DFT results

trigonal HfC₃ (0001) [P3̄] by r²SCAN => H₂O adsorption energy ΔE_ads in the molecular state from r2SCAN -0.10 eV
tetragonal LaMgGe [P4/nmm], spin polarisation off by r²SCAN => V/N 24.8 Å³/atom
Ti3SiC [Cmcm] by r²SCAN => magnetic moment per atom 0.00 μ_B/atom
In3Sn2Te6 [R-3m] by r2SCAN+rVV10 => magnetic moment per atom 0.00 μ_B/atom
tetragonal SrBeSi₂S₆ [I4/mcm] by r2SCAN+rVV10 => formation energy -1.23 eV/atom
tetragonal ZnAl₄As₄Te [I4̄] by DD-r2SCANH with spin-orbit coupling => calculated band gap 2.25 eV
rhombohedral Ca₉Sb₂Te₆ [R3̄] by r2SCAN+rVV10 => formation energy -1.64 eV/atom
trigonal ordered Mg₀.₅Zn₀.₅GaAlTeSe₃ [P3̄m1] by HSE => calculated band gap 1.53 eV
tetragonal YMnFeSi₂ [I4̄m2] by r²SCAN => incompressibility 107 GPa
monoclinic B₇O₂N₅F₂ [P2₁/m] by r2SCAN+rVV10 => position of the hole polaron level relative to the valence band edge 0.46 eV, STH binding energy 0.01 eV
monoclinic NaLi₂VSi₄O₁₂ [P2₁] by r²SCAN => formation energy -2.80 eV/atom
tetragonal LiInHfS₄ [P4₁22] by r2SCAN+rVV10 => formation energy -1.40 eV/atom
hexagonal Th₂CAs (101̄1) [P6₃/mmc] by r2SCAN+rVV10 => vacuum work function 3.58 eV
monoclinic Rb₂Ta₂WTeO₁₂ [C2/m] by r²SCAN => formation energy -2.42 eV/atom
tetragonal CsThIr₄Si₄ [P4/mmm] by r2SCAN+rVV10 => incompressibility 83 GPa
orthorhombic Mn₄AlB₅ [Pmmm] by r²SCAN => theoretical density 5.72 g/cm³, decomposition energy (negative if stable) 111 meV atom⁻¹, cohesive energy per atom 5.04 eV/atom, DOS at the Fermi level 0.38 per eV per atom
orthorhombic Ta₃Ga₂Si₄ [Fddd] by r²SCAN => G-modulus 130 GPa, Young's modulus 316 GPa
half-Heusler TaIrSn, neutral Vac_Ir defect by r²SCAN => net moment change per monovacancy (ΔM_vac) 0.00 Bohr magnetons
orthorhombic Cs₂Cd₃S₄ (112) [Ibam] by r²SCAN => surface energy σ 0.39 J m-2
orthorhombic Co₅AlB₄ [Pmmm] by r²SCAN (remark: the magnetic order is undecided) => maximum on-site magnetic moment 1.74 Bohr magnetons, magnetisation μ0M 0.00 T, magnitude of the spin polarization at the Fermi level 0.00 %, energy change from FM to the most stable non-FM ordering -1 meV per magnetic atom
triclinic Nb₇V₈AsO₃₂ [P1] by r2SCAN+U => theoretical density 5.31 g/cm³
monoclinic barium disulfide (BaS₂) [C2/c] by the study of doping limits (r2SCAN, against HSE06's band edges) => p-type doping limit above the VBM -0.31 eV
cubic Pb₂La₂O₇ (211) [Fd3̄m] by r2SCAN+rVV10 (remark: a learned potential puts a cut that couldn't be used 0.16 J/m² lower) => ionisation energy I at the semilocal level 5.59 eV, semilocal EA 4.14 eV
MnSn2 [I4/mcm] by r²SCAN => V/N 21.1 Å³/atom; vs lab value: volume = 20.13 Å³/atom (diffraction)